Computed values

Crystal  Symmetry  Theory  Volume [Å³ per atom]  experiment
Na2Se3Zr  C2/m, #12  r2SCAN+rVV10  23.5  volume = 23.81 Å³/atom (diffraction)